ScFeGa5 (P4/mmm); PET-OMat-S (machine-learned potential) (remark: without LO-TO splitting); highest zone-center phonon 284 cm⁻¹
MnP-type palladium monogermanide; r2SCAN meta-GGA; volume 16 Å³ per atom; vs expt.: volume = 15.75 Å³/atom (diffraction)
ordered P2Se0.25S0.75 (P1); r²SCAN+D4+SOC (remark: doubtful: it includes the strain energy of another functional's geometry); energy of mixing from P2Se and P2S in the C2/m structure 0.358 meV/atom
LaMoN2 (P4/mmm); DFT (PBEsol); elastic constant C13 90.86 GPa; elastic constant C33 211.6 GPa; elastic constant C44 90.84 GPa; Drude plasma energy (mean over directions) 5.309 eV; Drude plasma energy (in the basal plane) 5.984 eV; Drude plasma energy (along c) 3.598 eV
zinc metastannate (R32); PBEsol+U; calculated band gap 1.7 eV; vs expt.: ZnSnO3 (phase not stated): band gap = 3.5 eV (1e+20 carriers per cm³)
chalcopyrite cadmium silicon arsenide, biaxially strained by -1% in the (100) plane; PBEsol+D3(BJ); calculated band gap 0.6 eV; vs expt.: unstrained CdSiAs2 (I-42d): band gap = 1.6 eV
Sb2OSeS (P1); DFT (PBEsol) (remark: doubtful: the cells may differ in a second way, such as a distortion that only some of them made, so their differences needn't come from the stated change); calculated band gap 0.4 eV
Pb3Sn3S4Se2 (P3m1); DFT (PBEsol) (remark: without LO-TO splitting); highest zone-center phonon 231 cm⁻¹
Ba3SSe2 (Immm); r2SCAN meta-GGA; calculated band gap 2.4 eV
SrCdO2 (P4/mmm); MACE-MPA-0 (machine-learned potential); volume 16 Å³ per atom
Cs3RbLi2P2 (Pm), -1.5% uniaxial strain along [100]; HSE06 hybrid DFT; calculated band gap 1.6 eV
Pt3STe3Se2 (R3); SCAN+rVV10; volume 22 Å³ per atom
Ru2GeGa (P4/mmm); DFT-LDA; formation energy -0.3 eV per atom
LiCuGa2Se4 (I-4), +1.5% uniaxial strain along [110], other dimensions held; r2SCAN meta-GGA; mean distance to the nearest neighbour 2.439 Å; shortest distance from Ga to its first shell of neighbours 2.424 Å; longest distance from Ga to its first shell of neighbours 2.441 Å
pyrite-type silica; MACE-MPA-0 (machine-learned potential); lowest optical phonon at the zone centre (negative if imaginary) 316.8 cm⁻¹
RuCo2Al3 (P4/mmm); PET-OMAD-S (machine-learned potential); elastic constant C44 132.9 GPa; Poisson's ratio (Hill average) 0.247; longitudinal speed of sound in a polycrystal 6.976 km/s; transverse speed of sound in a polycrystal 4.042 km/s; elastic Debye temperature 584.2 K
Nb (Fddd), at 6 GPa; DFT (PBEsol); lattice constant a 2.706 Å; lattice constant b 5.288 Å; lattice constant c 9.662 Å; density 8.928 g/cm³; mean distance to the nearest neighbour 2.706 Å; shortest distance from Nb to its first shell of neighbours 2.706 Å; vs expt.: Nb (cubic, Im-3m) at ambient pressure: density = 8.57 g/cm³ (298 K)
Cs2KRuH6 (Fm-3m); r²SCAN+rVV10 (remark: doubtful: the run may have ended in a false, metastable or unconverged electronic or spin state); formation energy -0.2 eV per atom
Ta2ZrN3 (P63/mmc), on the lattice of Ta2NbN3; DFT (PBEsol); density of states within about 0.4 eV of the Fermi level 0.333 states/eV per atom
HfAuAl (P6_3/mmc); HSE12; volume 18 Å³ per atom
CdHgSnSiBi4 (I-4); DFT-LDA (remark: doubtful: it includes the strain energy of another functional's geometry); formation energy 0.2 eV per atom
PtHgF6 (R-3); DFT-LDA; static dielectric constant 7
Mg2ScSn (P4/mmm); DFT-LDA (remark: without LO-TO splitting); highest zone-center phonon 277 cm⁻¹
CsAlSbH (R3m); AK13 (remark: doubtful); hole mass (harmonic mean over directions) 0.322 m_e